Q: What does TPSS give for AuCu3-type In₃Sc?
A: The mean density of states in a window of roughly ±0.2 eV centred on EF is 0.479 states/eV per atom and the average Fermi velocity is 6.403 10⁵ m/s.

Q: What does DFT (PBE) give for Ge₄NbTa₂Ti [I-4m2]?
A: The mean density of states in a window of roughly ±0.2 eV centred on EF is 0.664 states/eV per atom.

Task: estimate the DFT (PBEsol) result for Al₃Cu [I4/mmm] (keeping the TiAl₃ lattice).
Answer: mean density of states in a window of roughly ±0.2 eV centred on EF 0.388 states/eV per atom and average Fermi velocity 11.36 10⁵ m/s

Q: What does r2SCAN meta-GGA give for N₂TaW [P3m1]?
A: The mean density of states in a window of roughly ±0.2 eV centred on EF is 0.729 states/eV per atom, the average Fermi velocity is 2.763 10⁵ m/s, the intraband plasma frequency ωp (isotropic average) is 4.007 eV, the bare in-plane plasma frequency ωp,ab is 4.333 eV, the bare c-axis plasma frequency ωp,c is 3.258 eV and the direction-averaged ρλ is 10.28 10⁻¹⁶ Ω m².

Task: estimate the RPBE result for BaSi₄ [I4/mmm] (remark: doubtful).
Answer: mean density of states in a window of roughly ±0.2 eV centred on EF 0.383 states/eV per atom

Task: estimate the DFT (PBE) result for hcp Li [P63/mmc] (+1.5% uniaxial strain along [0001]).
Answer: mean density of states in a window of roughly ±0.2 eV centred on EF 0.485 states/eV per atom, average Fermi velocity 7.829 10⁵ m/s, intraband plasma frequency ωp (isotropic average) 6.574 eV, bare in-plane plasma frequency ωp,ab 6.631 eV, bare c-axis plasma frequency ωp,c 6.459 eV and direction-averaged ρλ 9.587 10⁻¹⁶ Ω m²
In experiments on unstrained Li (Im-3m), the plasma energy is 6.4 eV (by fitting optical data).

Task: estimate the WC result for β-AlLi [Fd-3m].
Answer: mean density of states in a window of roughly ±0.2 eV centred on EF 0.175 states/eV per atom and average Fermi velocity 5.494 10⁵ m/s

Q: What does vdW-DF2 give for Al₃Ni [P-6m2] (keeping the AgAl₃ lattice) (remark: doubtful)?
A: The mean density of states in a window of roughly ±0.2 eV centred on EF is 0.673 states/eV per atom and the average Fermi velocity is 5.801 10⁵ m/s.